First-principles data

1. stishovite (SiO2) in P42/mnm: r²SCAN shear modulus 226 GPa, Young's modulus 546 GPa [experiment: shear modulus = 217 GPa (stishovite), Young's modulus = 536.2 GPa (single crystal, Hill average of measured single-crystal constants)]
2. Ta2NbB2 in Cmmm, orthorhombic: r²SCAN shear modulus 192 GPa, Young's modulus 464 GPa